Q: What does DFT-LDA give for CoPtSi4 (I41/amd)?
A: The density of states within about 0.4 eV of the Fermi level is 0.209 states/eV per atom.

Measurements on GaP0.25As0.75 (alloy, F-43m) find an electron mass of 0.15 m_e (5.7e+18 carriers per cm³, 300 K, n-type, reflectivity and Faraday rotation).
Q: What does PW91 give for Ga4PAs3 (Cm)?
A: The mean electron effective mass is 0.03 m_e.

Task: estimate the r²SCAN result for Sc3In2GaN6 (R3).
Answer: lowest optical phonon at the zone centre (negative if imaginary) 107.3 cm⁻¹, mean electronic relative permittivity 6.276 and long-wavelength refractive index (mean over directions) 2.505

Q: What does GGA-PBE give for CdZn4S5 (R3m)?
A: The mean electron effective mass is 0.17 m_e.

Task: estimate the PET-MAD-S 1.6 (machine-learned potential) result for In4PSb3 (Pmm2).
Answer: lowest optical phonon at the zone centre (negative if imaginary) 42.69 cm⁻¹

Q: What does MACE-MPA-0 (machine-learned potential) give for cubic perovskite caesium magnesium fluoride (uniaxially strained by -3% along [111])?
A: The volume is 15.0 Å³/atom.

Q: What does GGA-PBE give for Ta5SbAs3 (Cm) (-1% biaxial strain in the (001) plane)?
A: The density of states within about 0.2 eV of the Fermi level is 0.316 states/eV per atom.

Task: estimate the rigid-ion Morse (force field) result for spinel nickel(II) chromite (Fd-3m) ((001) biaxial strain, ε = +1.5%).
Answer: energy relative to the unstrained cell 3.322 meV/atom and mean in-plane stress, positive in tension 3.328 GPa

Task: estimate the r2SCAN+rVV10 result for MnSb2F12 (P-1).
Answer: largest spin moment on one atom 4.622 μB

Q: What does revTPSS give for C15 CaAl2?
A: The density of states within about 0.2 eV of the Fermi level is 0.465 states/eV per atom.

Task: estimate the SevenNet-0 (machine-learned potential) result for Sc3GaO6 (R32) (ordered, space group R32, 50% unlike pairs).
Answer: volume 11.5 Å³/atom

Task: estimate the GGA-PBE result for ZrTeO4 (Cmmm).
Answer: volume 13.7 Å³/atom

Task: estimate the PET-OMat-S (machine-learned potential) result for Fe4Co3Pd (Im-3m).
Answer: shear modulus (Hill average) 34.75 GPa, Young's modulus (Hill average) 97.58 GPa, elastic constant C11 170.3 GPa, elastic constant C12 169.1 GPa and elastic constant C44 112.9 GPa

Q: What does GGA-PBE give for titanium orthosilicate (Pmma) (remark: doubtful)?
A: The mean electron effective mass is 1.38 m_e.

When unstrained B (R-3m) is measured, the volume is 7.32 Å³/atom (diffraction).
Task: estimate the GGA-PBEsol result for alpha-elemental boron (R-3m) (uniaxially strained by -0.75% along [1-100]).
Answer: volume 7.1 Å³/atom

Task: estimate the GGA-PBE result for ZrTiSi2 (Pmc21) (remark: doubtful: it includes the strain energy of another functional's geometry).
Answer: formation energy -0.83 eV/atom

Q: What does PET-MAD-S 1.6 (machine-learned potential) give for Sn2Ge3Si7 (Cm) (+3% uniaxial strain along [001])?
A: The energy relative to the unstrained cell is 9.042 meV/atom and the uniaxial stress, positive in tension is 4.109 GPa.

Q: What does GGA-PBE give for Ta3SbS10 (P4mm)?
A: The density of states within about 0.4 eV of the Fermi level is 0.296 states/eV per atom.

Task: estimate the GGA-PBEsol result for CdSn4S5 (I4/mmm) ((001) biaxial strain, ε = -0.75%).
Answer: energy relative to the unstrained cell 1.356 meV/atom and mean in-plane stress, positive in tension -1.159 GPa

Task: estimate the GGA-PBEsol result for HgMnSSe (Cm) ((001) biaxial strain, ε = +4.5%).
Answer: volume 25.5 Å³/atom

Experimentally, unstrained ZrS3 (ZrSe3 type, P21/m) has a highest zone-centre phonon of 530 cm⁻¹ (Ag mode, S-S pair stretch, Raman).
Q: What does rVV10 give for zirconium trisulphide (P2_1/m) ((001) biaxial strain, ε∥ = +2%, ε⊥ = 0) (remark: without LO-TO splitting)?
A: The highest zone-center phonon frequency is 501 cm-1.

Task: estimate the GGA-PBE result for W3Mo2CrN6 (C2/m).
Answer: shortest distance from N to its first shell of neighbours 2.108 Å and longest distance from N to its first shell of neighbours 2.268 Å

Task: estimate the DFT-LDA result for Li2NiIn (F-43m) ((111) biaxial strain, ε = -1.2%).
Answer: volume 13.5 Å³/atom

Task: estimate the BLYP result for a sheet of Zr2S2SeTe (+6% biaxial strain in its plane) (remark: doubtful).
Answer: electron affinity 4.63 eV

Task: estimate the GGA-PBEsol result for CsNaO8I2 (R-3m).
Answer: lattice constant a 6.001 Å, lattice constant c 21.20 Å and density 4.051 g/cm³

Q: What does r²SCAN give for wurtzite SiGe (P63mc)?
A: The formation energy is 0.03 eV/atom.

Experiment gives GaN (P63mc) a volume of 11.52 Å³/atom (diffraction).
Q: What does r2SCAN+D3(BJ) give for gallium mononitride?
A: The volume is 11.3 Å³/atom.

Task: estimate the GGA-PBEsol result for a two-dimensional (2D) nanosheet of SnSiSSe3 (at the lattice parameters of SnGeSSe3).
Answer: density of states within about 0.2 eV of the Fermi level 0.127 states/eV per atom

Task: estimate the PET-OMat-S (machine-learned potential) result for In2Ga3As5 (R3m).
Answer: formation energy -0.27 eV/atom

Q: What does PET-MAD-S 1.6 (machine-learned potential) give for Zn4SeTe3 (R3m) (remark: without LO-TO splitting)?
A: The highest zone-center phonon frequency is 217 cm-1.

Task: estimate the SevenNet-0+D3(BJ) (machine-learned potential) result for Sr2BiNbO6 (Amm2) (remark: without LO-TO splitting).
Answer: highest zone-center phonon frequency 804 cm-1

Q: What does r²SCAN give for In2Ga3Al3N8 (Pm) ((001) biaxial strain, ε = -3%)?
A: The volume is 11.5 Å³/atom.